Computed values

With MS1, we obtain for Ba2MnB2O6 (space group C2/m) (spins alternating (001) planes) a magnetic moment per atom of 0.00 Bohr magnetons per atom.
With DFT-LDA, we obtain for ScF3 (space group Pm-3m) (-1% uniaxial strain along [110]) a strain energy of 0.442 meV atom⁻¹ and an applied uniaxial stress (σ > 0 for tension) of -0.632 GPa.
Calculations on Mg3CdZn3O7 (space group R3m) (+2.4% biaxial strain in the (0001) plane) with r²SCAN yield an effective mass of electrons of 0.28 m₀.
Calculations on AgRhSi2 (space group P21/m) with HSE (remark: doubtful) yield a cell volume per atom of 15.5 A^3/atom.
Calculations on Nb₄B₂SnSe (space group P6̄m2, #187) with GGA-PBEsol yield an E_f of -0.66 eV atom⁻¹.
Calculations on Zr₂WMo (space group P4mm, #99) with BEEF-vdW yield a N(E) within ~0.2 eV of EF of 1.067 states/eV per atom and a Fermi-surface average of vF of 3.462 10⁵ m/s.
Calculations on Ga4TeSe3 (space group Cm) with GLLB-SC yield an effective mass of electrons of 0.18 m₀.
With SCAN+rVV10, we obtain for MoCo₃Si₅ (space group I4̄m2, #119) an E_f of -0.38 eV atom⁻¹.
With PET-MAD-S 1.6 (machine-learned potential), we obtain for Mg2BeCd3Te6 (space group P3m1) (-1% biaxial strain in the (0001) plane) a cell volume per atom of 32.2 A^3/atom.
With r²SCAN+D3(BJ), we obtain for ReF₆ (space group R3̄, #148) (at 4 GPa) (remark: doubtful: the run may have ended in a false, metastable or unconverged electronic or spin state) a cell volume per atom of 11.8 A^3/atom.
Calculations on MnRh₂Cd₄ (space group P4/mmm, #123) with SevenNet-l3i5 (machine-learned potential) yield a VRH shear modulus G of 21.31 GPa, a Hill Young's modulus EH of 59.12 GPa, an elastic tensor component C11 of 127.1 GPa, an elastic tensor component C12 of 48.48 GPa, an elastic tensor component C13 of 84.64 GPa and an elastic tensor component C33 of 101.9 GPa.
With GGA-PBEsol, we obtain for LaSc₃O₆ (space group R3̄, #148) an optical absorption threshold at 10 per micron of 4.304 eV, an optical reflectivity at a wavelength of 589 nm of 14.69 %, an index of refraction n for 589 nm light of 2.243, a k (589 nm) of 0.000, an index of refraction n for 193 nm light of 2.373 and a k (193 nm) of 1.083.
With LDA+U, we obtain for Cu₂MnCl₄ (space group I4̄, #82) a magnetic moment per atom of 0.71 Bohr magnetons per atom.
Calculations on MgScAlTe₄ (space group I4̄, #82) (+1% uniaxial strain along [110]) with GLLB-SC yield an effective mass of electrons of 0.56 m₀.
With GGA-PBEsol, we obtain for LaLi₃Al₂ (space group P6/mmm, #191) an E_f of -0.10 eV atom⁻¹.
With HSE, we obtain for Ba₃ZnS₄ (space group R3̄c, #167) a computed bandgap of 2.96 eV.
With r²SCAN, we obtain for NaFeSb₂O₆ (space group R3, #146) (remark: not the ground state) a cell volume per atom of 13.8 A^3/atom.
With DFT-LDA, we obtain for K₂Ta₂Se₃S (space group P3m1, #156) a cell volume per atom of 20.6 A^3/atom.
Calculations on DySH (space group P6̄m2, #187) with HSE (remark: doubtful) yield a computed bandgap of 1.92 eV.
With r²SCAN, we obtain for Sc₈Ge₄TeSe₃ (space group R3̄m, #166) (on the lattice of Sc8Si4TeSe3) (remark: doubtful: differences from other cells or methods may come from unequal k-meshes, smearings or other settings) a VRH shear modulus G of 49.54 GPa, a Hill Young's modulus EH of 123.3 GPa, an elastic tensor component C11 of 140.3 GPa, an elastic tensor component C12 of 46.97 GPa, an elastic tensor component C13 of 52.99 GPa and an elastic tensor component C33 of 137.4 GPa.
Calculations on CaAg₂Se₄ (space group I4₁/a, #88) (at 1 GPa) with r²SCAN yield a N(E) within ~0.4 eV of EF of 0.287 states/eV per atom.
With MACE-MPA-0 (machine-learned potential), we obtain for LiAgAl₂Se₄ (space group I4̄, #82) (on the lattice of LiAgGa2Se4) a K0 of 39 GPa.
Calculations on KTlInTiCl₆ (space group R3, #146) with PBEsol+DMFT yield a largest paramagnetic-state d-shell local moment at long times of 1.001 μB and a max. instantaneous d moment of 1.389 μB.
With GGA-PBEsol, we obtain for fcc Nb a cell volume per atom of 18.1 A^3/atom. As measured, Nb (Im-3m) has a volume of 18.56 Å³/atom (diffraction).